First-principles data

r²SCAN+D3(BJ) predicts that WTa2S2Se4 (P3m1) has a volume of 21.3 Å³/atom.

GGA-PBEsol predicts that tetragonal In₂AsSb (P4/nmm, No. 129) (started as P4/nmm) has a volume of 25.5 Å³/atom.

GGA-PBEsol gives orthorhombic MnRbFrF₅ (Pmmm, No. 47) a volume of 20.4 Å³/atom.

CHGNet 0.3.0 (machine-learned potential) predicts that cubic WCrPb₂O₆ (Fm-3m, No. 225) has a volume of 13.0 Å³/atom.

HSEsol gives CrRu2Rh6 (C2/m) (+1.2% biaxial strain in the (001) plane) a volume of 13.1 Å³/atom.

r²SCAN+rVV10 predicts that PbGe2Si5 (Pmm2) (at 6 GPa) has a volume of 21.4 Å³/atom.

GGA-PBEsol gives tetragonal Fe₂Mn₄GeSi (P-4m2, No. 115) (remark: doubtful) a volume of 10.9 Å³/atom.

PBEsol+D3 predicts that Ar (Fm-3m) (at 2 GPa) has a volume of 27.5 Å³/atom.

GGA-PBEsol predicts that monoclinic Zr₂AuAg₃K₄S₈ (C2, No. 5) (+0.8% uniaxial strain along [001]) has a volume of 25.4 Å³/atom.

GGA-PBEsol predicts that monoclinic Ni₂Ru₂CoRh (Cm, No. 8) (at 16 GPa) has a volume of 11.4 Å³/atom.

r²SCAN+D3(BJ) predicts that orthorhombic C₄H₁₀N₂O₄ (Pccn, No. 56) has a volume of 8.3 Å³/atom. Experimentally, it has a volume of 8.60 Å³/atom (293 K, diffraction).

r²SCAN gives EuNi2In2 (C2/m) a volume of 20.4 Å³/atom.